Simulation summary

crystal, space group, system, functional, remark, result, observed
Hf3SSe2Te3, R3, "sheet, 2 layers", BEEF-vdW, -, calculated energy gap 0.00 eV, -
PtZrGe (001), Pnma, 11.5 Å thick, HSEsol, doubtful: it includes the strain energy of another functional's geometry, specific surface energy 2.60 J/m², -
GaFeMn₂, F4̄3m, -, HSE06, -, magnetic moment per atom 2.40 μ_B/atom, "GaFeMn2 (tetragonal Heusler (D0_22-type), I4/mmm): saturation moment per atom = 0.1775 μB (5 K, magnetometry)"
NiRuMo₂ (100), I4/mmm, 5.7 Å thick, r2SCAN, -, D(E) averaged from about 0.2 eV below to about 0.2 eV above E_F 0.986 states/eV per atom, -
Al₂GaB₂N₅, Imm2, -, r2SCAN, -, cell volume per atom 8.6 Å^3/atom, -
Al5As3Sb2, Cm, -, HSE06, -, calculated smallest valence-to-conduction band gap at the same k-point 1.870 eV, -
MoVN₂ (112̄0), P6̄m2, 7.0 Å thick, r2SCAN, -, D(E) averaged from about 0.2 eV below to about 0.2 eV above E_F 0.531 states/eV per atom, -
Ag2Al, C2/c, "(001) surface, 6.9 Å film", MGGAC, doubtful, D(E) averaged from about 0.2 eV below to about 0.2 eV above E_F 0.461 states/eV per atom, -